DFT results

According to MS1, Sc2BiSbO8 (Cmmm) (remark: doubtful: it includes the strain energy of another functional's geometry) has a formation energy of -2.25 eV atom⁻¹.
At the LDA level, Ca2HgBr6 (C2/m) (remark: doubtful: it includes the strain energy of another functional's geometry) shows a formation energy of -1.80 eV atom⁻¹.
According to HSE06, Rb4K2AsBi (P3m1) has a formation energy of -0.34 eV atom⁻¹.
According to PBEsol, La3Pd2Ge4 (C2/m) has a formation energy of -0.93 eV atom⁻¹.
According to HSE06, Be2ZnCd2SSe4 (Cm) has a formation energy of -0.80 eV atom⁻¹.
According to r2SCAN+SOC, Nb5Ga3 (I4/mcm) (remark: doubtful: it includes the strain energy of another functional's geometry) has a formation energy of -0.41 eV atom⁻¹. As measured, it has a formation enthalpy of -212 kJ/mol (powder, high-temperature direct synthesis calorimetry).
According to PET-OMAD-S (machine-learned potential), Nb2VW9 (Immm) has a formation energy of -0.05 eV atom⁻¹.
At the vdW-DF2 level, Ni2BiS (Pmma) (remark: doubtful: it includes the strain energy of another functional's geometry) shows a formation energy of -0.10 eV atom⁻¹.
At the r2SCAN level, ordered HgSe0.5S0.5 (Cm) shows a formation energy of -0.23 eV atom⁻¹.
At the PBEsol level, MgHfZrZn (P4mm) shows a formation energy of -0.09 eV atom⁻¹.
At the r2SCAN level, Mo3W3Ir4Ni2 (Imm2) shows a formation energy of -0.02 eV atom⁻¹.
According to r2SCAN, FeMoCo16 (C2/m) (remark: doubtful) has a formation energy of 0.04 eV atom⁻¹.